CrTiCN in Pmmm | GGA-PBE | DOS within ~0.4 eV of E$_{F}$ 0.202 states/eV per atom | maximum local spin moment 2.275 μ_B
niobium titanium oxide NbTi$_{3}$O$_{8}$ in #12, ε$_{biax}$ = +2.4% in the (001) plane | LAK (remark: doubtful) | DOS within ~0.4 eV of E$_{F}$ 0.369 states/eV per atom
Al$_{2}$Nb$_{8}$C$_{3}$N$_{3}$ in #164 | DFT-LDA | DOS within ~0.4 eV of E$_{F}$ 0.408 states/eV per atom
TiZrSe4 in P-3m1 | DFT-LDA | DOS within ~0.4 eV of E$_{F}$ 0.284 states/eV per atom
tantalum tungsten telluride TaW$_{3}$Te$_{8}$ in #44 | rev-vdW-DF2 (remark: doubtful) | DOS within ~0.4 eV of E$_{F}$ 0.305 states/eV per atom
titanium vanadium silicide TiVSi in #160, under 12 GPa pressure | rev-vdW-DF2 | DOS within ~0.4 eV of E$_{F}$ 0.885 states/eV per atom
cubic silicon diphosphide | rSCAN | DOS within ~0.4 eV of E$_{F}$ 0.101 states/eV per atom
MoTeO$_{6}$ in #31, +2% (010) biaxial strain, out-of-plane dimension fixed | rev-vdW-DF2 (remark: doubtful) | DOS within ~0.4 eV of E$_{F}$ 0.186 states/eV per atom
WMo3O8 in P2/m | GGA-PBEsol | DOS within ~0.4 eV of E$_{F}$ 0.355 states/eV per atom
NbTaCN in #166, R$\bar{3}$m ordering, 38% unlike pairs | DFT-LDA | DOS within ~0.4 eV of E$_{F}$ 0.309 states/eV per atom
Al8Te3Se2S3 in P4mm, on the lattice of In8Te3Se2S3 | DFT-LDA (remark: doubtful) | DOS within ~0.4 eV of E$_{F}$ 0.304 states/eV per atom
delta3-molybdenum mononitride, -3% uniaxial deformation along [0001] | r2SCAN+D3(BJ)-ATM (remark: doubtful: the average over energy may be far from the value at the Fermi level itself, and can even change the other way) | DOS within ~0.4 eV of E$_{F}$ 0.348 states/eV per atom
Ta$_{2}$TiCo$_{9}$ intermetallic in #164 | GGA-PBE | DOS within ~0.4 eV of E$_{F}$ 1.198 states/eV per atom
TaNb3C4 in Pmm2 | GGA-PBE | DOS within ~0.4 eV of E$_{F}$ 0.226 states/eV per atom
palladium cobalt silicide PdCoSi in #6 | GGA-PBEsol (remark: doubtful) | DOS within ~0.4 eV of E$_{F}$ 0.682 states/eV per atom
TaPt4S10 in C2/m, -1% biaxial strain in the (100) plane | vdW-DF-cx (remark: doubtful) | DOS within ~0.4 eV of E$_{F}$ 0.264 states/eV per atom
titanium vanadium oxide TiVO$_{4}$ in #7, +2.25% (001) biaxial strain, out-of-plane dimension fixed | GGA-PBE | DOS within ~0.4 eV of E$_{F}$ 0.322 states/eV per atom | spin polarization near the Fermi level 90.25 % | maximum local spin moment 0.984 μ_B | strain energy per atom 10.54 meV per atom | average in-plane stress (σ$_{xx}$ + σ$_{yy}$)/2 (tensile > 0) 7.110 GPa
HfZr2NbO8 in Pmm2, +2.4% biaxial strain in the (001) plane | WC (remark: doubtful: the average over energy may be far from the value at the Fermi level itself, and can even change the other way) | DOS within ~0.4 eV of E$_{F}$ 0.251 states/eV per atom
Ti4W3IrSi8 in Pm | GGA-PBE | DOS within ~0.4 eV of E$_{F}$ 0.625 states/eV per atom
TiMo2NbS8 in P3m1, -1% biaxial strain in the (0001) plane | PBE+D3(BJ) | DOS within ~0.4 eV of E$_{F}$ 0.292 states/eV per atom | strain energy per atom 3.201 meV per atom | average in-plane stress (σ$_{xx}$ + σ$_{yy}$)/2 (tensile > 0) -2.610 GPa
Mo3ReS8 in P-6m2, +2.4% biaxial strain in the (0001) plane | GFN1-xTB (tight binding) (remark: doubtful: it relaxed to a cell whose proportions differ from the given one's by over 8%) | DOS within ~0.4 eV of E$_{F}$ 0.201 states/eV per atom | strain energy per atom 11.93 meV per atom | average in-plane stress (σ$_{xx}$ + σ$_{yy}$)/2 (tensile > 0) 4.305 GPa
Au$_{2}$O$_{3}$Br in #166, constrained to the Au$_{2}$O$_{3}$Cl lattice | WC (remark: doubtful) | DOS within ~0.4 eV of E$_{F}$ 0.772 states/eV per atom
cobalt nickel silicide Co$_{2}$Ni$_{3}$Si$_{10}$ in #139, ε$_{biax}$ = -1.5% in the (001) plane | GGA-PBEsol | DOS within ~0.4 eV of E$_{F}$ 0.173 states/eV per atom | strain energy per atom 4.189 meV per atom | average in-plane stress (σ$_{xx}$ + σ$_{yy}$)/2 (tensile > 0) -3.615 GPa
molybdenum lead sulfide Mo$_{6}$PbS$_{8}$ in #148, ε$_{biax}$ = -1.5% in the (0001) plane | GGA-PBEsol (remark: doubtful) | DOS within ~0.4 eV of E$_{F}$ 0.452 states/eV per atom
sodium lithium nickel oxide Na$_{2}$LiNi$_{3}$O$_{6}$ in #2, -4.5% (010) biaxial strain, out-of-plane dimension fixed | r2SCAN meta-GGA | DOS within ~0.4 eV of E$_{F}$ 0.159 states/eV per atom | spin polarization near the Fermi level 99.94 % | maximum local spin moment 0.826 μ_B
Hf5NbN6 in P-3m1, +0.5% biaxial strain in the (0001) plane | GGA-PBE | DOS within ~0.4 eV of E$_{F}$ 0.327 states/eV per atom | strain energy per atom 0.764 meV per atom | average in-plane stress (σ$_{xx}$ + σ$_{yy}$)/2 (tensile > 0) 2.324 GPa
Ge$_{3}$Si$_{8}$C in #8 | SCAN | DOS within ~0.4 eV of E$_{F}$ 0.054 states/eV per atom
Cd$_{2}$SSe in #12, constrained to the Mn$_{2}$SSe lattice | DFT-LDA (remark: doubtful) | DOS within ~0.4 eV of E$_{F}$ 0.129 states/eV per atom
Mo$_{2}$Ta$_{2}$GeSi$_{7}$ in #99 | r2SCAN meta-GGA | DOS within ~0.4 eV of E$_{F}$ 0.223 states/eV per atom
Co$_{7}$Mo$_{6}$ μ phase, ε$_{biax}$ = +1.6% in the (0001) plane | GGA-PBE | DOS within ~0.4 eV of E$_{F}$ 1.185 states/eV per atom | spin polarization near the Fermi level -6.60 % | maximum local spin moment 1.172 μ_B
Cu$_{6}$Al$_{5}$ intermetallic in #15, ε$_{biax}$ = +3% in the (001) plane | DFT-LDA | DOS within ~0.4 eV of E$_{F}$ 0.331 states/eV per atom
zinc vanadium oxide ZnV$_{2}$O$_{4}$ in #141, -1.2% uniaxial deformation along [110] | DFT-LDA | DOS within ~0.4 eV of E$_{F}$ 0.672 states/eV per atom | maximum local spin moment 1.462 μ_B; vs lab value: unstrained ZnV2O4 (I41/amd): ordered moment = 0.65 μB (for V, 1.8 K, neutron powder diffraction)